CrPSe$_4$ (No. 12), sheet, 1 layer; LDA; cleaving energy: 0.20 J m⁻²
InGa$_2$Al$_2$Sb$_5$ (No. 160), Ge$_\text{Sb}$ (next to 4 Ga), 20% Ge; PBE; theoretical energy gap between occupied and unoccupied states: 0.000 eV
NbNiAl$_2$ (100) surface (No. 119), 5.7 Å film; PBEsol; density of states N(E) averaged over approximately E$_F$ ± 0.2 eV: 0.744 states/eV per atom
MgZn$_2$S$_2$Se (11$\bar{2}$0) surface (No. 156), 7.9 Å film; PBE; conduction band minimum below the vacuum level: 3.64 eV
beta-Sn3N4 (P63/m), C substituting for N (site 2 of 2), 1 in 16; SevenNet-0 (machine-learned potential); energy of substitution: 2.44 eV
Hf$_3$S$_2$Se$_3$Te (No. 156), As$_\text{S}$ (site 2 of 2), 1 in 8; PBE+D3(BJ) (remark: doubtful: the average over energy may be far from the value at the Fermi level itself, and can even change the other way); density of states N(E) averaged over approximately E$_F$ ± 0.4 eV: 0.193 states/eV per atom
Sc$_5$AlN$_6$ (No. 12); PET-MAD-S 1.6+D3(BJ) (machine-learned potential); lowest zone-center optical phonon frequency (negative if imaginary): 192.5 cm⁻¹
TiS$_3$ (No. 11); r²SCAN+D3(BJ); a-axis lattice constant: 4.980 angstrom; lattice parameter b: 3.396 angstrom; c-axis lattice parameter: 8.781 angstrom; vs measured: a = 4.973, b = 3.405, c = 8.815 Å (powder XRD at room temperature, on the paper's own axes)